Calculated properties

PET-OMat-S+D3(BJ) (machine-learned potential) predicts that ordered Mg0.5Zn0.5Se in P63mc (+3.6% biaxial (0001) strain at constant perpendicular cell length) (remark: without LO-TO splitting) has a highest phonon wavenumber at q = 0 (without LO–TO splitting) of 305 1/cm. rev-vdW-DF2 gives NbS2 in P-3m1 (remark: without LO-TO splitting) a highest phonon wavenumber at q = 0 (without LO–TO splitting) of 394 1/cm. Experiment gives NbS2 (3-layer polytype, R3m) a highest zone-centre phonon of 450 cm⁻¹ (Raman spectroscopy). r2SCAN+D3(BJ)-ATM gives Al2NP in R3m (-0.8% [1-100] uniaxial strain) (remark: without LO-TO splitting) a highest phonon wavenumber at q = 0 (without LO–TO splitting) of 664 1/cm. DFT-PBEsol gives ordered Sn0.25Si0.75 in Fmm2 (applied [100]–[001] shear of +1.8%) (remark: without LO-TO splitting) a highest phonon wavenumber at q = 0 (without LO–TO splitting) of 470 1/cm. SevenNet-0 (machine-learned potential) gives AlCuTi2 in P3m1 (remark: without LO-TO splitting) a highest phonon wavenumber at q = 0 (without LO–TO splitting) of 232 1/cm. DFT-PBEsol predicts that anatase-type ZrO2 (remark: without LO-TO splitting) has a highest phonon wavenumber at q = 0 (without LO–TO splitting) of 616 1/cm. Experimentally, ZrO2 (monoclinic, P21/c) has a highest zone-centre phonon of 753 cm⁻¹ (powder, Raman spectroscopy). r2SCAN+SOC gives ZnSnSb2 in P-4m2 (remark: without LO-TO splitting) a highest phonon wavenumber at q = 0 (without LO–TO splitting) of 198 1/cm. DFT-PBE gives rock-salt HfN in Fm-3m (under 4 GPa pressure) (remark: without LO-TO splitting) a highest phonon wavenumber at q = 0 (without LO–TO splitting) of 497 1/cm. Buckingham (force field) predicts that α-PbO2-type TiO2 (+0.8% [001] uniaxial strain) (remark: without LO-TO splitting) has a highest phonon wavenumber at q = 0 (without LO–TO splitting) of 842 1/cm. As measured, unstrained TiO2 (rutile, P42/mnm) has a highest zone-centre phonon of 826 cm⁻¹ (single crystal, B2g mode). GFN1-xTB (tight binding) predicts that Pt3Ti2S2Se8 in P-3m1 (remark: without LO-TO splitting) has a highest phonon wavenumber at q = 0 (without LO–TO splitting) of 257 1/cm. PET-OMAD-S+D3(BJ) (machine-learned potential) gives zinc-blende GaSb in F-43m (-0.8% [001] uniaxial strain) (remark: without LO-TO splitting) a highest phonon wavenumber at q = 0 (without LO–TO splitting) of 226 1/cm. In experiments on unstrained GaSb (zinc blende, F-43m), the highest zone-centre phonon is 225.6 cm⁻¹ (Raman scattering). DFT-PBE predicts that CoMnV2As2 in R3m (remark: without LO-TO splitting) has a highest phonon wavenumber at q = 0 (without LO–TO splitting) of 332 1/cm. MACE-MPA-0 (machine-learned potential) predicts that ordered Ba0.5Sr0.5ZrO3 in Pmm2 (remark: without LO-TO splitting) has a highest phonon wavenumber at q = 0 (without LO–TO splitting) of 746 1/cm. DFT-PBEsol predicts that CoSe in P63/mmc (under 1.5 GPa pressure) (remark: without LO-TO splitting) has a highest phonon wavenumber at q = 0 (without LO–TO splitting) of 260 1/cm. PET-MAD-S 1.6+D3(BJ) (machine-learned potential) gives HfTiCl8 in P2 (remark: without LO-TO splitting) a highest phonon wavenumber at q = 0 (without LO–TO splitting) of 449 1/cm. Stillinger-Weber (force field) gives Hg2CdSeTe2 in P3m1 (applied [1-100]–[11-20] shear of +1.8%) (remark: without LO-TO splitting) a highest phonon wavenumber at q = 0 (without LO–TO splitting) of 238 1/cm. DFT-PBEsol gives AlInMgO4 in R3m (remark: without LO-TO splitting) a highest phonon wavenumber at q = 0 (without LO–TO splitting) of 702 1/cm. MACE-MPA-0 (machine-learned potential) gives ZrGeSi2O8 in P3m1 (remark: without LO-TO splitting) a highest phonon wavenumber at q = 0 (without LO–TO splitting) of 1128 1/cm. DFT-PBE predicts that GaAlNSb in R3m (remark: without LO-TO splitting) has a highest phonon wavenumber at q = 0 (without LO–TO splitting) of 655 1/cm. MACE-MPA-0 (machine-learned potential) predicts that MoN in P63/mmc (-1% biaxial strain in the (0001) plane) (remark: without LO-TO splitting) has a highest phonon wavenumber at q = 0 (without LO–TO splitting) of 630 1/cm. MACE-MPA-0 (machine-learned potential) predicts that Ni6PdMn in P4/mmm (remark: without LO-TO splitting) has a highest phonon wavenumber at q = 0 (without LO–TO splitting) of 243 1/cm. PET-OMat-S (machine-learned potential) predicts that Pd3VZr2Si3 in Amm2 (remark: without LO-TO splitting) has a highest phonon wavenumber at q = 0 (without LO–TO splitting) of 369 1/cm. SevenNet-0 (machine-learned potential) predicts that Al2ScLuO6 in P4/mmm (remark: without LO-TO splitting) has a highest phonon wavenumber at q = 0 (without LO–TO splitting) of 880 1/cm. SevenNet-0 (machine-learned potential) predicts that NbSrO3 in Pm-3m (remark: without LO-TO splitting) has a highest phonon wavenumber at q = 0 (without LO–TO splitting) of 555 1/cm. DFT-PBEsol predicts that Sc2BiLuO6 in P4/mmm (remark: without LO-TO splitting) has a highest phonon wavenumber at q = 0 (without LO–TO splitting) of 796 1/cm. MACE-MPA-0 (machine-learned potential) gives ordered W0.5Mo0.5N in P3m1 (remark: without LO-TO splitting) a highest phonon wavenumber at q = 0 (without LO–TO splitting) of 539 1/cm. MACE-MPA-0 (machine-learned potential) predicts that TaYO4 in P-4m2 (remark: without LO-TO splitting) has a highest phonon wavenumber at q = 0 (without LO–TO splitting) of 655 1/cm. In the lab, TaYO4 (M fergusonite (monoclinic)) shows a highest zone-centre phonon of 825 cm⁻¹ (Raman-active modes only, Raman spectroscopy). DFT-PBEsol predicts that NbTaCN in P3m1 (-3.6% biaxial (10-10) strain at constant perpendicular cell length) (remark: without LO-TO splitting) has a highest phonon wavenumber at q = 0 (without LO–TO splitting) of 777 1/cm. PET-MAD-S 1.6 (machine-learned potential) predicts that InLiTe2 in I4/mcm (remark: without LO-TO splitting) has a highest phonon wavenumber at q = 0 (without LO–TO splitting) of 192 1/cm. PET-MAD-S 1.6 (machine-learned potential) gives CsI in Fm-3m (biaxially strained by +3% in the (001) plane) (remark: without LO-TO splitting) a highest phonon wavenumber at q = 0 (without LO–TO splitting) of 65 1/cm. When unstrained CsI (Pm-3m) is measured, the highest zone-centre phonon is 63.71 cm⁻¹ (measured phonon dispersion). DFT-PBE gives A15 IrTi3 (-2.4% [111] uniaxial strain) (remark: without LO-TO splitting) a highest phonon wavenumber at q = 0 (without LO–TO splitting) of 323 1/cm. PBEsol+D3 gives AlAuS2 in P63/mmc (remark: without LO-TO splitting) a highest phonon wavenumber at q = 0 (without LO–TO splitting) of 524 1/cm.